DFT results

Calculations on Pd$_{3}$Pt$_{2}$Y in R$\bar{3}$m, no. 166 with DFT-PBEsol yield an average volume per atom of 16.0 A^3/atom. With DFT (r2SCAN), we obtain for OSeU(100) in P4/nmm, no. 129 (5.7-Å-thick slab) an IP of 4.42 eV. With BEEF-vdW, we obtain for Ag$_{2}$La$_{3}$ in Fmmm, no. 69 a DOS within ~0.4 eV of E$_{F}$ of 1.340 states/eV per atom. Calculations on the (10-10) surface of CrIr2 in P-62m (6.2 Å film) with BLYP yield a magnetization M of 0.46 μ_B/atom. As measured, ISSb (paraelectric, Pnma) has an optical gap of 1.95 eV (300 K, optical absorption edge). With PBEsol+D3(BJ), we obtain for ISSb in C2/m, no. 12 a theoretical maximum bandgap in the neighbourhood of the Fermi energy of 1.279 eV and a theoretical gap between the highest occupied and lowest unoccupied levels of 1.279 eV. Calculations on InSiTe$_{3}$ in P$\bar{3}$1m, no. 162 with HSE06+D3 yield a length of lattice vector a of 7.049 Å, a c-axis length of 7.304 Å, a calculated density of 5.554 g/cc, an average nearest-neighbor distance ⟨d$_{NN}$⟩ of 2.561 Å and a mean spacing of neighbouring layers of 7.304 Å. As measured, BMn (Pnma) has a volume of 8.58 Å³/atom (diffraction). With r2SCAN+rVV10, we obtain for CrB-type BMn an average volume per atom of 8.3 A^3/atom. Calculations on GeSeTe in C2/m, no. 12 with rVV10 (remark: without LO-TO splitting) yield a top zone-centre optical mode of 266 1/cm. Calculations on Zr2Co2Sn in P4/mbm with DFT (r2SCAN) yield a length of lattice vector a of 7.158 Å, a c-axis length of 3.271 Å, a calculated density of 8.303 g/cc, an average nearest-neighbor distance ⟨d$_{NN}$⟩ of 2.654 Å and a shortest nearest-neighbor distance of 2.590 Å. With MS1, we obtain for Ag$_{2}$AsSbSr(100) in P4/nmm, no. 129 (9.2-Å-thick slab) an electron work function of 4.20 eV. With HSE12, we obtain for AgAl$_{6}$Cu in Fm$\bar{3}$m, no. 225 (remark: doubtful) a DOS within ~0.4 eV of E$_{F}$ of 0.333 states/eV per atom. With HSEsol+SOC, we obtain for a neutral vacancy on the Zr sublattice (site 3 of 3) in C$_{2}$TaZr in P3m1, no. 156 (36 atoms/cell) a DOS within ~0.4 eV of E$_{F}$ of 0.198 states/eV per atom.